Task: estimate the DFT (r2SCAN) result for Ga35RuN36 (space group Cm, No. 8) (remark: the magnetic order is undecided).
Answer: largest atomic moment 0.48 μB, magnetisation 0.01 T and lead of parallel spins over the best other order 0.0 meV per magnetic atom

Task: estimate the hybrid DFT (HSE06) result for MgSnO3 (space group R3c, No. 161).
Answer: calculated least direct gap 4.26 eV and calculated band gap with spin-orbit coupling 4.14 eV
When MgSnO3 (phase not stated) is measured, the optical gap is 3.38 eV (film, direct allowed, spray-deposited from 1:1 Mg:Sn solution, annealed at 500 C, Tauc plot).

Task: estimate the DFT (r2SCAN) result for defect chalcopyrite HgGa2Te4.
Answer: energy of formation -0.37 eV/atom

Task: estimate the HSE06 with spin-orbit coupling result for Pb2ZrTiO6 (space group I4mm, No. 107).
Answer: band gap with spin-orbit coupling in HSE06 3.10 eV, spin splitting at the valence edge in HSE06 13 meV, linear coefficient of the valence edge's spin splitting in HSE06 0.42 eV Å, share of Rashba's pattern in the valence edge's spins in HSE06 84 %, share of the valence edge's spins on one axis in HSE06 87 % and overall share of the valence edge's spins on one axis in HSE06 50 %

Q: What does r²SCAN+rVV10 give for neutral Va(Ga) in ordered AuIn0.5Ga0.5 (space group P2_1/m, No. 11)?
A: The change of the net moment by a vacancy is 0.00 μB.

Task: estimate the DFT (r2SCAN) result for Sc5Co2In4 (space group Pbam).
Answer: energy of formation -0.49 eV/atom

Q: What does hybrid DFT (HSE06) give for ordered InSb0.125As0.875 (space group F-43m, No. 216)?
A: The calculated band gap is 0.15 eV.

Q: What does DFT (r2SCAN) give for the (001) surface of AgAu5Ga (space group P4/mmm)?
A: The surface energy is 0.91 J/m2.

Q: What does DFT (r2SCAN) give for the LaIr7(111) surface (space group Fm-3m, No. 225) (slab: large)?
A: The adsorption energy of H2O by r2SCAN is -0.75 eV, the adsorption energy of NH3 by r2SCAN is -1.23 eV and the adsorption energy of H2O less that of NH3 by r2SCAN is 0.48 eV.

Q: What does r²SCAN+rVV10 give for Cl(i) in ordered InAs0.5P0.5 (space group P-4m2, No. 115) (remark: sensitive to the k-mesh, may include the filling of a band)?
A: The binding energy of one added Cl atom is -1.43 eV.

Q: What does DFT (r2SCAN) give for the (101) surface of SrMgPt (space group Pnma)?
A: The surface energy is 0.69 J/m2.

Task: estimate the G₀W₀@r²SCAN result for VO(AsO4) (space group P2_1/c, No. 14).
Answer: calculated band gap by G0W0 4.39 eV

Q: What does r²SCAN+rVV10 give for Tl16Hg7RuTe16 (space group P1, No. 1) (remark: the magnetic order is undecided)?
A: The net moment is 0.05 μB/atom.

Task: estimate the G0W0 with spin-orbit coupling result for chalcopyrite AgAlSe2 (space group I-42d).
Answer: calculated band gap 2.60 eV
As measured, it has a band gap of 2.55 eV.

Task: estimate the DFT (r2SCAN) result for LiTaO2 (space group P6_3/mmc, No. 194).
Answer: electronic permittivity by r2SCAN 7.37

Task: estimate the DFT (r2SCAN) result for the Chevrel-phase LaMo6Se8(11-20) surface.
Answer: work function 5.12 eV